DFT results

Calculations on wolframite NiWO4 with r²SCAN+U yield a largest atom-resolved magnetic moment of 1.70 Bohr magnetons, a μ0M of 0.00 T and an energy of the lowest non-ferromagnetic order relative to the ferromagnetic state of -8 meV per magnetic atom. In experiments on NiWO4 (P2/c), the ordered moment is 2.25 μB (for Ni, by neutron diffraction, on a single crystal).